WSSe, 2D sheet, parallel-stacked bilayer, S on top of Se by LDA => calculated band-gap energy 1.17 eV
PdBr2 in R-3m by vdW-DF-cx => enthalpy of formation -0.48 eV per atom [experiment: PdBr2 (P21/c): formation enthalpy = -103.4 kJ/mol (298 K)]
AlGaP₂ in P4̄m2, superlattice period 4 + 4 by GLLB-SC => me* 0.39 mₑ
InGaAl2N4 in I-4, 1 + 1 superlattice by PBE0@PBE => calculated band-gap energy 3.77 eV
WMoCo3Ni3 in P3m1, 2 + 2 superlattice by GGA-PBE => N(E) within ~0.4 eV of EF 0.977 states/eV per atom
PbFCl-type BaFI by MACE-MPA-0 (machine-learned potential) => mean atomic volume 30.6 Å³ per atom [experiment: volume = 28.74 Å³/atom (diffraction)]
HgZnSeS in R3m, 1 + 1 superlattice by GGA-PBE => mean atomic volume 25.2 Å³ per atom
GeGaSbTe₄, 2D sheet, parallel-stacked bilayer, Te on top of Sb by rVV10 (remark: doubtful) => N(E) within ~0.2 eV of EF 0.690 states/eV per atom, bilayer binding energy 0.482 J/m2
Zn4S2TeSe in P-4m2, 1 + 1 superlattice by GGA-PBE => mean atomic volume 23.2 Å³ per atom
Pt₃As in I4/mmm by rSCAN => calculated band-gap energy 0.00 eV
WSeTe, 2D sheet, bilayer, parallel stacking, Te above a hollow site by LDA (remark: doubtful) => E_vac − E_VBM 5.23 eV
Nb₃CN₂ in P6̄m2 by PET-OMat-S (machine-learned potential) => stiffness matrix element C44 163.2 GPa, Poisson's ratio (Voigt–Reuss–Hill average) 0.242, longitudinal sound velocity vl (polycrystalline) 8.345 km/s, transverse elastic wave velocity in the polycrystal 4.869 km/s, elastic-constant Debye temperature TD 715.9 K